Task: estimate the rev-vdW-DF2 result for CdI2-type HfSe₂ (+3% uniaxial strain along [0001], other dimensions held).
Answer: mean electron mass 0.42 m_e

Q: What does DFT (r2SCAN) give for GaIn₃PAs₃ (space group P3m1) (+0.75% biaxial strain in the (0001) plane)?
A: The lattice constant a is 4.227 Å, the lattice constant c is 13.79 Å, the density is 5.215 g/cm³, the mean distance to the nearest neighbour is 2.552 Å, the shortest distance from P to its first shell of neighbours is 2.561 Å and the longest distance from P to its first shell of neighbours is 2.577 Å.

Q: What does DFT (PBEsol) give for Ti₂Cu₃ intermetallic (space group P4/nmm)?
A: The net moment is 0.07 μB/atom.

Task: estimate the SG4 result for ZnPb₃SSe₃ (space group Cm).
Answer: energy of formation -0.46 eV/atom

Task: estimate the MACE-MPA-0 (machine-learned potential) result for Hf2ZnAl (space group Amm2) (remark: without LO-TO splitting).
Answer: top optical phonon 282 cm-1

Q: What does DFT (r2SCAN) give for the scandium niobium indium carbide ScNbInC (space group P3̄m1)?
A: The volume is 17.0 Å³/atom.

Q: What does hybrid DFT (HSE06) give for the rubidium chloride RbCl₂ (space group I4/mmm) (+3% biaxial strain in the (110) plane)?
A: The strain normal to the (110) plane is -0.364 %.

Q: What does hybrid DFT (HSE06) give for Co₂Pt₃Ni₂ intermetallic (space group I4mm) (remark: doubtful: the cell isn't fully relaxed)?
A: The density of states within about 0.2 eV of the Fermi level is 0.388 states/eV per atom, the spin polarisation near the Fermi level is -34.58 % and the largest spin moment on one atom is 2.456 μB.

Q: What does DFT (PBEsol) give for La₂Pd₄Pt₂In intermetallic (space group C2/m)?
A: The density of states within about 0.2 eV of the Fermi level is 0.407 states/eV per atom.

Q: What does TM give for the cobalt manganese niobium oxide CoMn₂NbO₆ (space group P1)?
A: The net moment is 0.20 μB/atom.

Task: estimate the r2SCANh result for AlYB₂O₆ (space group R3̄).
Answer: calculated smallest direct gap 7.233 eV

Q: What does PET-OMat-S (machine-learned potential) give for RuCu₃Al₅ intermetallic (space group I4̄m2)?
A: The lowest optical phonon at the zone centre (negative if imaginary) is 93.19 cm⁻¹.

Task: estimate the TASK result for Al₇Sb₅As₂ (space group R3m) (+1% biaxial strain in the (0001) plane).
Answer: calculated band gap 1.54 eV

Q: What does r2SCAN+rVV10 give for Al₃InBSb₅ (space group R3m)?
A: The density of states within about 0.2 eV of the Fermi level is 0.034 states/eV per atom.

Q: What does DFT (r2SCAN) give for the scandium gallium niobium oxide ScGaNb₂O₈ (space group P1̄) (remark: doubtful)?
A: The mean electron mass is 1.88 m_e.

Q: What does DFT (r2SCAN) give for MoV₂Se₂Te₄ (space group P3m1)?
A: The net moment is 0.22 μB/atom.

Task: estimate the hybrid DFT (HSE06) result for NaFeClBr3 (space group P1) (on the lattice of AgFeClBr3).
Answer: largest spin moment on one atom 3.936 μB

Task: estimate the DFT (PBEsol) result for the magnesium mercury selenide MgHgSe₂ (space group C2/c).
Answer: mean distance from the Se site to its 3 nearest neighbours 2.589 Å

Q: What does PET-OMAD-S (machine-learned potential) give for Li₂GeSe₃ (space group Cc)?
A: The bulk modulus is 28 GPa.

Q: What does DFT (r2SCAN) give for the lithium magnesium iron oxide LiMgFeO₃ (space group Imm2) (+0.75% uniaxial strain along [001])?
A: The mean electron mass is 3.35 m_e.

Measurements on C14H16Cl2N2O6 (P-1) find a = 4.966, b = 7.477, c = 11.845 Å (single crystal, 180 K, single-crystal X-ray diffraction, on the paper's own axes).
Task: estimate the r2SCAN+D3(BJ) result for C₁₄H₁₆Cl₂N₂O₆ (space group P1̄) (at 0.5 GPa).
Answer: lattice constant a 4.904 Å, lattice constant b 7.016 Å, lattice constant c 11.63 Å, density 1.736 g/cm³, mean distance to the nearest neighbour 1.162 Å and shortest distance from H to its first shell of neighbours 1.019 Å

Measurements on MgV2O4 (Fd-3m) find a volume of 10.66 Å³/atom (diffraction).
Task: estimate the DFT (PBEsol) result for the magnesium vanadium oxide MgV₂O₄ (space group Cmcm) (no spin).
Answer: volume 8.9 Å³/atom

Q: What does PBEsol+DMFT give for the magnesium copper oxide MgCu₂O₃ (space group Pmmn) (-1% uniaxial strain along [100])?
A: The largest lasting moment of a d shell in the paramagnet is 0.852 μB and the largest instantaneous moment of a d shell is 0.937 μB.

Task: estimate the optB88-vdW result for Ta₂SnS₂Se₄ (space group P3m1).
Answer: density of states within about 0.2 eV of the Fermi level 0.583 states/eV per atom

Q: What does DFT-LDA give for Cu₈Al intermetallic (space group I4/mmm)?
A: The volume is 11.3 Å³/atom.

Measurements on GaFe3 (Fm-3m) find an ordered moment of 2.5 μB (for Fe).
Task: estimate the WC result for D019 GaFe₃ (spins up-up-down).
Answer: density of states within about 0.2 eV of the Fermi level 1.341 states/eV per atom, spin polarisation near the Fermi level 7.90 %, largest spin moment on one atom 2.121 μB and energy relative to the parallel start 214.0 meV per Fe atom

Task: estimate the DD-r2SCANH result for Mg4SSe2Te (space group Ama2).
Answer: onset of strong absorption (10 per μm) 5.318 eV, reflectance at 589 nm 12.51 %, refractive index at 589 nm 2.095, extinction coefficient at 589 nm 0.000, refractive index at 193 nm 3.250 and extinction coefficient at 193 nm 1.336

Task: estimate the PBEsol0 result for Sc2Y2GaN5 (space group R-3m) (on the lattice of Sc2In2GaN5).
Answer: elastic constant C33 492.1 GPa, elastic constant C44 161.4 GPa, Poisson's ratio (Hill average) 0.267, longitudinal speed of sound in a polycrystal 8.832 km/s, transverse speed of sound in a polycrystal 4.981 km/s and elastic Debye temperature 739.2 K

Q: What does RPA@r2SCAN give for the barium iridium nitride Ba₂IrN₆ (space group Fm3̄m)?
A: The energy of formation is 1.19 eV/atom.

Q: What does DFT (r2SCAN) give for TaZr2TiN2 (space group Amm2)?
A: The density is 8.398 g/cm³, the mean distance to the nearest neighbour is 2.154 Å, the lattice constant a is 3.175 Å, the lattice constant b is 7.704 Å, the lattice constant c is 7.101 Å and the mean distance from the Ta site to its 3 nearest neighbours is 2.170 Å.

Q: What does SG4 give for the scandium indium yttrium nitride Sc₄InY₂N₇ (space group R3̄m) (at 4.5 GPa)?
A: The calculated smallest direct gap is 0.867 eV.

Q: What does PET-OMAD-S (machine-learned potential) give for Cd3Sn3Se5Te (space group C2/m)?
A: The bulk modulus is 53 GPa.